DFT results

triclinic CsRbLi2SnO4 [No. 2]
functional: r2SCAN
mean atomic volume: 17.1 Å^3/atom

rhombohedral cadmium sulfide (CdS) [No. 160]
functional: Stillinger-Weber (force field)
mean atomic volume: 24.8 Å^3/atom
experiment: CdS (F-43m): volume = 24.81 Å³/atom (diffraction)

tetragonal intermetallic Mg2TiPb [No. 123]
functional: SG4
mean atomic volume: 20.2 Å^3/atom

tetragonal intermetallic U2Rh2Ga [No. 127]
functional: PET-OMat-S (machine-learned potential)
mean atomic volume: 19.7 Å^3/atom

rhombohedral intermetallic Hf4AuCu2Ga [No. 166]
functional: HSE06
mean atomic volume: 18.0 Å^3/atom

tetragonal manganese gold nitride (Mn3AuN) [No. 115], (110)-plane biaxial strain: +3%
functional: SCAN
mean atomic volume: 13.3 Å^3/atom

monoclinic strontium calcium zinc oxide (Sr3CaZn4O8) [No. 6]
functional: rigid-ion Morse (force field)
mean atomic volume: 13.5 Å^3/atom

C20H12N4S4 [C2/c]
functional: r²SCAN+D3(BJ)
mean atomic volume: 10.9 Å^3/atom
experiment: volume = 11.37 Å³/atom (293 K, diffraction)

hexagonal intermetallic Hf3Zr3GaBi2 [No. 189], (11-20)-plane biaxial strain: +3%
functional: r2SCAN
mean atomic volume: 23.1 Å^3/atom

Mo5Cu3Ni2 [Cm], at 10 GPa
functional: HSE06
mean atomic volume: 12.9 Å^3/atom

orthorhombic C6H10N2O4 [No. 72]
functional: MACE-MPA-0+D3(BJ) (machine-learned potential)
mean atomic volume: 8.4 Å^3/atom
experiment: volume = 8.17 Å³/atom (293 K, diffraction)

triclinic lanthanum yttrium scandium oxide (LaY5Sc2O12) [No. 1]
functional: r2SCAN
mean atomic volume: 14.5 Å^3/atom

orthorhombic IrSbTe [No. 31]
functional: PBEsol
mean atomic volume: 22.8 Å^3/atom

rhombohedral Re3VS4Te4 [No. 160]
functional: r2SCAN
mean atomic volume: 21.7 Å^3/atom

tetragonal strontium calcium sulfide (Sr4CaS5) [No. 139]
functional: PBEsol
mean atomic volume: 25.9 Å^3/atom

monoclinic copper lithium molybdenum oxide (Cu2Li2MoO4) [No. 12]
functional: PBEsol
mean atomic volume: 9.8 Å^3/atom

monoclinic C12H6Se6 [No. 15]
functional: PET-OMat-S+D3(BJ) (machine-learned potential)
remark: doubtful: it relaxed to a cell whose proportions differ from the given one's by over 8%
mean atomic volume: 14.7 Å^3/atom
experiment: volume = 16.01 Å³/atom (295 K, diffraction)

trigonal zirconium vanadium iodide (ZrVI6) [No. 162]
functional: r²SCAN+D3(BJ)
mean atomic volume: 37.9 Å^3/atom

monoclinic C3H6MoN2O6 [No. 11], under an applied pressure of 4.5 GPa
functional: rVV10
mean atomic volume: 9.0 Å^3/atom
experiment: C3H6MoN2O6 (P21/m) at ambient pressure: volume = 10.82 Å³/atom (173 K, diffraction)

fcc argon, under an applied pressure of 4.5 GPa
functional: r²SCAN+D3(BJ)
mean atomic volume: 25.5 Å^3/atom

Bi3Se3O2 [I4/mmm], at 4 GPa
functional: r²SCAN+D3(BJ)
mean atomic volume: 21.4 Å^3/atom

monoclinic GaIn4AsSb4 [No. 8]
functional: PBEsol
mean atomic volume: 32.0 Å^3/atom

rhombohedral molybdenum diselenide (MoSe2) [No. 166]
functional: LDA
mean atomic volume: 19.2 Å^3/atom

tetragonal cesium manganese chloride (Cs3MnCl5) [No. 140]
functional: r2SCAN
mean atomic volume: 35.3 Å^3/atom

monoclinic zirconium titanium vanadium carbide (ZrTi2VC4) [No. 12], (001)-plane biaxial strain: -3.6%
functional: PET-MAD-S 1.6 (machine-learned potential)
mean atomic volume: 10.1 Å^3/atom

CBrF3 [Cmc21]
functional: r²SCAN+D3(BJ)
mean atomic volume: 16.9 Å^3/atom
experiment: CBrF3 (P21/c): volume = 17.63 Å³/atom (2 K, diffraction)

orthorhombic intermetallic MoPt2 [No. 71], (010)-plane biaxial strain: -2%
functional: MS-PBEl
mean atomic volume: 14.5 Å^3/atom
experiment: unstrained MoPt2 (Immm): volume = 14.77 Å³/atom (diffraction)

orthorhombic CrGeO3 [No. 51], ferromagnetic
functional: r²SCAN+rVV10
mean atomic volume: 12.3 Å^3/atom

rhombohedral cesium rubidium gold antimonide (CsRb2Au3Sb2) [No. 166]
functional: WC
mean atomic volume: 32.9 Å^3/atom

BC8 silicon, [001] axis strained uniaxially by +2.4%
functional: MS0
mean atomic volume: 18.5 Å^3/atom
experiment: unstrained Si (Ia-3): volume = 18.26 Å³/atom (diffraction)

cubic Si3Sn [No. 225]
functional: r2SCAN
mean atomic volume: 17.9 Å^3/atom

monoclinic intermetallic Mg2Au3Ag4 [No. 12], under an applied pressure of 5 GPa
functional: r2SCAN
mean atomic volume: 16.6 Å^3/atom